First-principles data

When ZnNbPt2 (P4/mmm) is calculated with r2SCAN-L, the atomic volume is 15.5 Å^3/atom. We ran r2SCAN+D3(BJ)+SOC on pyrochlore Lu2Ti2O7 (Fd-3m) and found that its atomic volume is 11.3 Å^3/atom. When CdZn2S2Se (C222) (+0.5% equibiaxial strain in (001)) is calculated with r2SCAN meta-GGA, the atomic volume is 20.3 Å^3/atom. We ran WC on BaZnO2 (Cmcm) (-1.5% biaxial strain in the (001) plane) and found that its atomic volume is 15.0 Å^3/atom. Measurements on unstrained BaZnO2 (P3121) find a volume of 17.00 Å³/atom (diffraction). We ran mBEEF on YFe2GeSi (I4mm) (+0.75% biaxial strain in the (001) plane) (remark: doubtful: it relaxed to a cell whose proportions differ from the given one's by over 8%) and found that its atomic volume is 16.1 Å^3/atom. We ran PET-OMAD-S (machine-learned potential) on LiCdP (P6_3mc) and found that its atomic volume is 18.3 Å^3/atom. When Sn5SiC2 (R3m) is calculated with GGA-PBEsol, the atomic volume is 21.9 Å^3/atom. When Li2O (P42/mnm) (-3.6% biaxial strain in the (110) plane) is calculated with r2SCAN+D3(BJ)-ATM, the atomic volume is 8.6 Å^3/atom. In the lab, unstrained Li2O (Fm-3m) shows a volume of 8.18 Å³/atom (diffraction). When WSTe (R3m) (at 4.5 GPa) is calculated with r2SCAN+rVV10, the atomic volume is 20.0 Å^3/atom. We ran PET-OMat-S (machine-learned potential) on ordered TiNiGe0.5Si0.5 (R3m) and found that its atomic volume is 14.8 Å^3/atom. We ran GGA-PBEsol on Na2InGaH4 (Amm2) and found that its atomic volume is 15.8 Å^3/atom. When ScSn (Cmcm) is calculated with DFT-LDA, the atomic volume is 22.2 Å^3/atom. When ZrPd3 (Pm-3m) is calculated with HSE06 hybrid DFT, the atomic volume is 15.9 Å^3/atom. Experimentally, ZrPd3 (P63/mmc) has a volume of 15.74 Å³/atom (diffraction). When Ta4Mo (C2/m) is calculated with GGA-PBEsol, the atomic volume is 17.1 Å^3/atom. We ran rMS-RPBEl on Rh2In3 (P-3m1) (at 16 GPa) and found that its atomic volume is 17.4 Å^3/atom. We ran r2SCAN meta-GGA on manganese aluminum (P4/mmm) (remark: doubtful) and found that its atomic volume is 13.9 Å^3/atom. We ran r2SCAN meta-GGA on ordered SrAgP0.5As0.5 (P-6m2) and found that its atomic volume is 24.1 Å^3/atom. We ran PET-OMat-S (machine-learned potential) on Ba2HfS2Te2 (I4/mmm) and found that its atomic volume is 31.8 Å^3/atom. We ran PET-OMat-S (machine-learned potential) on MnPd2Pb (Fm-3m) (+2.4% biaxial strain in the (001) plane) and found that its atomic volume is 17.7 Å^3/atom. We ran GGA-PBEsol on Hg7S4Te3 (R3m) and found that its atomic volume is 29.0 Å^3/atom. When ScTe2 (P-1) is calculated with HSE06 hybrid DFT, the atomic volume is 30.8 Å^3/atom. We ran MACE-MPA-0+D3(BJ) (machine-learned potential) on MgCdHg2SeTe3 (Cm) and found that its atomic volume is 33.2 Å^3/atom. We ran r2SCAN meta-GGA on ordered BaSe2.5S0.5 (C2) and found that its atomic volume is 32.2 Å^3/atom. We ran GGA-PBEsol on RbLiTe (P4/nmm) and found that its atomic volume is 31.3 Å^3/atom. We ran SevenNet-0 (machine-learned potential) on Mg4Cu3AgAl4 (P2/m) and found that its atomic volume is 16.6 Å^3/atom. We ran HSE06 hybrid DFT on Na3Ag3Sb2 (R-3m) and found that its atomic volume is 26.5 Å^3/atom. When ordered MgTe0.25Se0.75 (P6_3mc) is calculated with MS2, the atomic volume is 27.9 Å^3/atom. When monoclinic hafnium dioxide (P2_1/c) (-2.4% uniaxial strain parallel to [100]) is calculated with r2SCAN meta-GGA, the atomic volume is 11.2 Å^3/atom. Measurements on unstrained HfO2 (P21/c) find a volume of 11.53 Å³/atom (diffraction). When KLi2AsS4 (I-42m) is calculated with DFT-LDA, the atomic volume is 20.7 Å^3/atom. When LaMgPtGe2 (I-4m2) is calculated with HSE06 hybrid DFT, the atomic volume is 19.9 Å^3/atom. When Cr3Si-type Mo3Pt is calculated with GGA-PBEsol, the atomic volume is 15.2 Å^3/atom. Measurements on it find a volume of 15.50 Å³/atom (diffraction). We ran WC on cadmium(II) chloride (I-42d) and found that its atomic volume is 29.2 Å^3/atom. In experiments on CdCl2 (R-3m), the volume is 24.94 Å³/atom (diffraction).